First-principles data

[DFT (PBEsol)] NiAs-type NbS (P6₃/mmc): elastic Debye temperature = 537.5 K
[DFT (PBEsol)] Y₂Mn₃CrSi₄ (P4̄m2): density = 5.529 g/cm³, mean distance to the nearest neighbour = 2.473 Å, lattice constant a = 3.846 Å, lattice constant c = 10.30 Å, mean distance from the Cr site to its 4 nearest neighbours = 2.356 Å
[N12] L12 NbCo3 (Pm-3m), -0.8% uniaxial strain along [001]: volume = 11.5 Å³ per atom
[DFT (r2SCAN)] Ti₂Co₄GaAl (P4/mmm) (remark: doubtful: two programs disagree under PBEsol): refractive index at 589 nm = 4.966, extinction coefficient at 589 nm = 2.443, extinction coefficient at 193 nm = 2.068
[DFT (r2SCAN)] Pt3BiSb2 (Cmcm): density of states within about 0.4 eV of the Fermi level = 0.437 states/eV per atom
[r2SCAN+rVV10] Nb₂Ru (I4/mmm): volume = 16.6 Å³ per atom
[MS-PBEl] W₂ReTe₄Se₂ (P3m1) (remark: doubtful): net moment = 0.02 μB per atom
[hybrid DFT (HSE06)] Be2Zn2STe3 (Pmm2), at 1 GPa: calculated band gap = 2.36 eV
[PBEsol+DMFT] VMo₂PtS₈ (P2/m): largest lasting moment of a d shell in the paramagnet = 1.072 μB, largest instantaneous moment of a d shell = 1.971 μB, mass enhancement of the quasiparticles = 1.900
[DFT (r2SCAN)] Sn₃Ge₃Se₅Te (P3m1): energy of formation = -0.25 eV per atom
[r2SCAN+D3(BJ)] C2H6N4Se2 (P21/c) (remark: doubtful): mean electron mass = 3.78 electron masses
[hybrid DFT (HSE06)] FeCuC5N6O (I4mm): largest spin moment on one atom = 0.773 μB
[rSCAN] LaO₂ (Fm3̄m): volume = 15.6 Å³ per atom
[DFT (r2SCAN)] Ge2Sb2Se5 (Cm), +1% uniaxial strain along [100] (remark: doubtful: the cells may differ in a second way, such as a distortion that only some of them made, so their differences needn't come from the stated change): energy relative to the unstrained cell = 0.474 meV/atom, uniaxial stress, positive in tension = -0.649 GPa
[DFT (r2SCAN)] La₄Pb₂O (I4/mmm), -3.6% uniaxial deformation along [100], cell otherwise fixed: mean distance to the nearest neighbour = 2.865 Å, shortest distance from La to its first shell of neighbours = 2.344 Å, longest distance from La to its first shell of neighbours = 4.001 Å
[hybrid DFT (HSE06)] MgCo₂AsP (Fmm2), Fmm2 atomic arrangement: density of states within about 0.4 eV of the Fermi level = 0.280 states/eV per atom, spin polarisation near the Fermi level = 12.96 %, largest spin moment on one atom = 0.861 μB
[BEEF-vdW] ZrSn2SSe5 (P3m1): hole mass (harmonic mean over directions) = 0.616 m_e
[AM05] TiAg₂Al (Fm3̄m): volume = 16.2 Å³ per atom
[PET-OMat-S+D3(BJ) (machine-learned potential)] octafluoronaphthalene (C₁₀F₈), at 1 GPa (remark: doubtful: it relaxed to a cell whose proportions differ from the given one's by over 8%): volume = 11.9 Å³ per atom [measured: C10F8 (P21/c) at ambient pressure: volume 11.76 Å³/atom (100 K, diffraction)]
[v2-sregTM] FeCo2Rh (I-4m2): net moment = 1.72 μB per atom
[DFT (r2SCAN)] Y₄Hf₃Zr₃O₁₈ (Cm), at 2.5 GPa: hole mass (harmonic mean over directions) = 1.324 m_e
[CHGNet 0.3.0 (machine-learned potential)] MgNi₂TaO₆ (R3): lowest optical phonon at the zone centre (negative if imaginary) = 105.3 cm⁻¹
[DFT (r2SCAN)] BiPSe₃ (P2₁/m) (remark: doubtful): mean electron mass = 0.17 electron masses
[r2SCAN-L] W₂Ti₃C₅ (R3̄m): density of states within about 0.2 eV of the Fermi level = 0.295 states/eV per atom